Calculated properties

wurtzite indium phosphide in P6_3mc by PBE0 => calculated direct band gap 2.312 eV; vs experiment: InP (P63mc): band gap 1.42 eV (nanostructure, 300 K, photoluminescence)
cubic titanium dioxide in Fm-3m by PW91 => calculated direct band gap 1.832 eV; vs experiment: TiO2 (anatase, I41/amd): smallest direct gap 3.5 eV
Mg3HgZn2O6 (magnesium mercury zinc oxide) in P3m1 by HSE03 => calculated direct band gap 1.061 eV
BiScN2 (bismuth scandium nitride) in C2/m by DFT (PBE) => calculated direct band gap 0.865 eV
LaLuAl2O6 (lanthanum lutetium aluminum oxide) in R32 by PBE0@PBE (remark: doubtful) => calculated direct band gap 7.852 eV
yttrium orthoaluminate in R-3, +0.5% (0001) biaxial strain by vdW-DF-cx => calculated direct band gap 4.825 eV
AlN in Fm-3m by DFT-LDA => calculated direct band gap 6.018 eV; vs experiment: AlN (F-43m): smallest direct gap 5.93 eV (film, spectroscopic ellipsometry)
wurtzite GaP in P63mc by GW (G0W0@PBE) => calculated direct band gap 2.047 eV; vs experiment: GaP (wurtzite, P63mc): band gap 2.13 eV (nanostructure, 4 K)
Zn2SSe in P-4m2, +1.5% (110) biaxial strain by GW (G0W0@PBE) => calculated direct band gap 2.157 eV
Pb2SSe in Amm2 by WC => calculated direct band gap 0.816 eV; vs experiment: PbS0.5Se0.5 (alloy, Fm-3m): band gap 0.33 eV (300 K)
diamond cubic Si in Fd-3m by DFT-LDA => calculated direct band gap 2.526 eV; vs experiment: smallest direct gap 3.4 eV (298 K, at Γ)
Na2ZnSiO4 in Pc, +2.4% biaxial strain in the (001) plane by revPBE => calculated direct band gap 3.636 eV
Pb2LaNbO6 (lead lanthanum niobium oxide) in Fm-3m by DFT (PBE) => calculated direct band gap 1.664 eV
ScB2N3 in P3m1 by DFT (PBE) => calculated direct band gap 1.373 eV
Na4MoWO8 (sodium molybdenum tungsten oxide) in F-43m, under uniaxial strain of -1.2% in the [110] direction by HSE06@PBE => calculated direct band gap 6.413 eV
HfSnO4 (hafnium tin oxide) in Cmmm, uniaxially strained by +2.4% along [001], zero transverse strain by HSE06@PBE => calculated direct band gap 3.909 eV
Sc2Ge2S5 in P-3m1 by rVV10 => calculated direct band gap 1.079 eV
MgCdGe2O4 in Pm by PBE0@PBE => calculated direct band gap 3.892 eV
Cd2SeTe in R3m by RPBE+SOC (remark: doubtful: the gap is so narrow that the bands may be crossed or inverted) => calculated direct band gap 0.038 eV
cubic BTO in Pm-3m by WC => calculated direct band gap 1.899 eV; vs experiment: band gap 3.41 eV (thermal gap from high-temperature equilibrium conductivity (above 600 C), conductivity minimum vs PO2)
aluminum niobate in P-4m2, pressure: 20 GPa by GW (G0W0@PBEsol) => calculated direct band gap 3.804 eV
Ga3Al4P7 (gallium aluminum phosphide) in R3m, R3m ordering, 29% unlike pairs by HSE06 hybrid DFT => calculated direct band gap 2.848 eV
4H-silicon carbide in P6_3mc, under biaxial strain of +2% in the (11-20) plane, other dimensions fixed by GW (G0W0@PBE) => calculated direct band gap 4.111 eV; vs experiment: unstrained SiC (cubic, F-43m): smallest direct gap 6.0 eV (300 K)
Ba2ZnTeO6 in Fm-3m by HSE06@PBE => calculated direct band gap 2.373 eV